Computed values

Task: estimate the r2SCAN result for RbVBr6 (F-43m) (+1.5% uniaxial strain along [001]).
Answer: computed band-gap energy 0.4 eV

Measurements on unstrained GaSe (P63/mmc) find a band gap of 2.0 eV.
Task: estimate the HSE06+D3 result for beta-GaSe (P63/mmc) (+1% uniaxial strain along [11-20]).
Answer: computed band-gap energy 1.8 eV

Task: estimate the SCAN result for Sn9Si2C (P3m1) (-2.4% uniaxial strain along [1-100]).
Answer: computed band-gap energy 0.0 eV

Task: estimate the HSE06 result for Mg2SeS (P-4m2) (-3% uniaxial strain along [100], other dimensions held).
Answer: computed band-gap energy 3.8 eV

Task: estimate the HSE06 result for Y2FePt3Si4 (P-4m2).
Answer: computed band-gap energy 0.0 eV

Q: What does optB88-vdW give for a two-dimensional structure of FeCoPI (remark: doubtful)?
A: The computed band-gap energy is 0.0 eV.

Experiment gives unstrained RbF (Fm-3m) a band gap of 10.4 eV.
Task: estimate the GW (G0W0@PBEsol) result for rock-salt RbF (Fm-3m) (-2% uniaxial strain along [110]).
Answer: computed band-gap energy 9.1 eV

Task: estimate the r2SCAN result for FeNi3 (P4/mmm) (remark: not the ground state).
Answer: computed band-gap energy 0.0 eV

Q: What does optB88-vdW give for GaB4P4Sb (Imm2)?
A: The computed band-gap energy is 0.0 eV.

Task: estimate the HSE06 result for BeCd3S4 (P-43m).
Answer: computed band-gap energy 2.8 eV

Q: What does WC give for ZrIr (P4/mmm)?
A: The computed band-gap energy is 0.0 eV.

Q: What does HSE06 give for Sr2LuRuO6 (P4/mmm) (remark: not the ground state)?
A: The computed band-gap energy is 0.0 eV.

Task: estimate the B1WC result for CdZn2Te3 (P3m1).
Answer: computed band-gap energy 1.8 eV

Task: estimate the PBEsol result for SrY4S5 (R-3m) (on the lattice of SrY4Se5).
Answer: computed band-gap energy 0.0 eV

Q: What does r2SCAN give for YScN2 (R-3m)?
A: The computed band-gap energy is 0.4 eV.

Q: What does HSE06 give for G-phase MnAl12 (at 20 GPa)?
A: The computed band-gap energy is 0.0 eV.

Q: What does PBEsol give for Ti2Tl3 (Fdd2)?
A: The computed band-gap energy is 0.0 eV.

Q: What does HSE06 give for Ba2CuSi2O7 (P-42_1m) (at 4 GPa)?
A: The computed band-gap energy is 3.6 eV.

Task: estimate the M06-SX result for Fe2PtNiN (P4/mmm) (at 10 GPa).
Answer: computed band-gap energy 0.0 eV

When unstrained TiAl (phase not stated) is measured, the band gap is 0 eV (metallic, no gap).
Task: estimate the r2SCAN result for gamma-TiAl (P4/mmm) (+1% uniaxial strain along [001], other dimensions held).
Answer: computed band-gap energy 0.0 eV

Experimentally, unstrained CaCuO2 (P4/mmm) has a band gap of 1.5 eV.
Q: What does HISS give for CaCuO2 (Cmmm) (+3% biaxial strain in the (010) plane) (remark: doubtful)?
A: The computed band-gap energy is 0.2 eV.

Q: What does HISS give for MnWB (P4/mbm) (on the lattice of MoWB)?
A: The computed band-gap energy is 0.0 eV.

Task: estimate the HSE06+D3 result for Ga3Se2S (P3m1) (+1.5% biaxial strain in the (0001) plane, other dimensions held).
Answer: computed band-gap energy 1.7 eV

When unstrained Cs2PtCl6 (Fm-3m) is measured, the optical gap is 2.16 eV (powder).
Q: What does GW (G0W0@r2SCAN) give for vacancy-ordered double perovskite cesium hexachloroplatinate (+1.6% uniaxial strain along [110])?
A: The computed band-gap energy is 4.6 eV.

Q: What does HSE06 give for BaMgTe2 (P4/mmm)?
A: The computed band-gap energy is 0.4 eV.

Q: What does HSE06 give for Pt3Ni4 (R3)?
A: The computed band-gap energy is 0.0 eV.

Q: What does SCAN give for Pd5AuIn4 (P4/mmm) (+3% biaxial strain in the (100) plane)?
A: The computed band-gap energy is 0.0 eV.

Task: estimate the evGW0@r2SCAN result for HfTeSe4 (C2/m).
Answer: computed band-gap energy 1.1 eV

Q: What does LDA give for Sr2Lu2O5 (P4/mmm)?
A: The computed band-gap energy is 2.1 eV.

Task: estimate the HSE06 result for Ba3Ca2Nb4O15 (P3m1).
Answer: computed band-gap energy 4.1 eV

Task: estimate the DD-r2SCANH result for Li2ThAs2 (P-3m1).
Answer: computed band-gap energy 1.8 eV

When TiSi2 (face-centred orthorhombic, Fddd) at ambient pressure is measured, the band gap is 0 eV (a metal, no gap).
Task: estimate the HSE06 result for C40 TiSi2 (P6222) (at 3 GPa).
Answer: computed band-gap energy 0.0 eV